Calculated properties

ordered Ta0.5Nb0.5Co3 (space group P-6m2, #187), +0.75% uniaxial strain along [11-20]; PET-OMat-S (machine-learned potential); volume 12.1 Å³ per atom
HgMg5S6 (space group P3m1, #156); PET-OMat-S (machine-learned potential); bulk modulus 54 GPa
Sn2Zn2S3Se (space group Pm, #6); PBEsol; volume 21.1 Å³ per atom
InB2N3, isolated sheet, +0.75% uniaxial strain in its plane, at right angles to a shortest lattice vector; PBE; energy relative to the unstrained cell 0.894 meV/atom; uniaxial stress, positive in tension 1.198 N/m
AlZnGaO4 (space group R3m, #160); PBEsol; volume 10.3 Å³ per atom
alpha-dicobalt silicide, spins alternating (010) planes; LDA; density of states within about 0.4 eV of the Fermi level 1.063 states/eV per atom; largest spin moment on one atom 0.000 μB
LiNiMn2Sb2 (space group R3m, #160); PBEsol; magnetic moment 1.41 μB per atom
dhcp gold; PBEsol (remark: doubtful); mean Fermi velocity 13.01 10⁵ m/s
Al2Os (space group Immm, #71); r2SCAN (remark: doubtful); formation energy -0.27 eV per atom
magnesium arsenide (space group Pn-3m, #224); rSCAN; computed smallest direct gap 1.329 eV; vs measured: Mg3As2 (cubic, Ia-3): band gap = 2.6 eV
Te8O (space group C2); PBEsol; hole mass (harmonic mean over directions) 0.811 m_e; shear modulus (Hill average) 17.53 GPa; Young's modulus (Hill average) 45.04 GPa; Poisson's ratio (Hill average) 0.285; longitudinal speed of sound in a polycrystal 2.973 km/s
Mg6ZnS7 (space group R-3m); HSE06; computed smallest direct gap 3.333 eV
Al2NP (space group P-6m2, #187); LDA; lowest optical phonon at the zone centre (negative if imaginary) -285.8 cm⁻¹
Ru2AsS (space group Pmm2), at 15 GPa; PBE; density of states within about 0.2 eV of the Fermi level 0.514 states/eV per atom; mean Fermi velocity 3.872 10⁵ m/s
AuCoFe2 (space group P4/mmm, #123), -4.5% biaxial strain in the (110) plane; PBEsol; density of states within about 0.2 eV of the Fermi level 0.887 states/eV per atom; mean Fermi velocity 2.918 10⁵ m/s; spin polarisation near the Fermi level -62.32 %; largest spin moment on one atom 2.612 μB
Hg7Pd (space group Pmm2, #25); PBEsol; density 13.43 g/cm³; lattice constant a 2.964 Å; lattice constant c 13.57 Å; mean distance from the Hg site to its 12 nearest neighbours 3.308 Å
InGaN2 (space group P3m1), +2% biaxial strain in the (0001) plane, other dimensions held; PBEsol; computed band gap 0.23 eV; vs measured: In0.5Ga0.5N (alloy, wurtzite, P63mc): band gap = 1.75 eV (film, 295 K, optical absorption)
TiZrSn2O6 (space group P4mm, #99); PW91; computed smallest direct gap 2.407 eV
ordered Sn0.5Si0.5O2 (space group Cmmm, #65), +0.5% uniaxial strain along [100]; PBE; lowest optical phonon at the zone centre (negative if imaginary) 144.8 cm⁻¹; mean electronic relative permittivity 4.167
Cu4CdMgO6 (space group Cm, #8); PBE; formation energy -0.85 eV per atom
Mg3Cd2S3Se2 (space group R3m, #160); MACE-MPA-0 (machine-learned potential); bulk modulus 48 GPa
TiWRe2Te8 (space group Pm, #6); PBE+D3(BJ); volume 24.0 Å³ per atom
Au3AlTh2 (space group P-6m2, #187); MACE-MPA-0 (machine-learned potential); lowest optical phonon at the zone centre (negative if imaginary) -28.75 cm⁻¹
CdPTe3 (space group R-3, #148), +3.6% shear strain between [1-100] and [11-20]; rev-vdW-DF2; computed band gap 0.32 eV
ordered Ge0.75Si1.25C (space group Pm, #6), -1.6% biaxial strain in the (100) plane; r2SCAN; longest distance from Si to its first shell of neighbours 2.470 Å; strain normal to the (100) plane 1.308 %
HfTa6SiC4 (space group P-6m2, #187); PW91; density of states within about 0.4 eV of the Fermi level 0.540 states/eV per atom
cesium strontium chloride (space group Cm, #8), -0.75% uniaxial strain along [100]; PBE0@PBE; computed smallest direct gap 7.351 eV
PbZn3Te4 (space group P63mc, #186); PBEsol; elastic constant C33 63.22 GPa; elastic constant C44 0.81 GPa
A15 Mo3Pt (space group Pm-3n); SCAN; density of states within about 0.2 eV of the Fermi level 0.958 states/eV per atom
PrVO3 (space group Pm-3m); PBEsol; volume 11.0 Å³ per atom; vs measured: volume = 11.77 Å³/atom (diffraction)
MoTaSe4 (space group P-6m2, #187), +2.4% biaxial strain in the (0001) plane; r2SCAN; density of states within about 0.2 eV of the Fermi level 0.420 states/eV per atom
Sc2Ge2S5 (space group P-3m1, #164); LDA; formation energy -1.27 eV per atom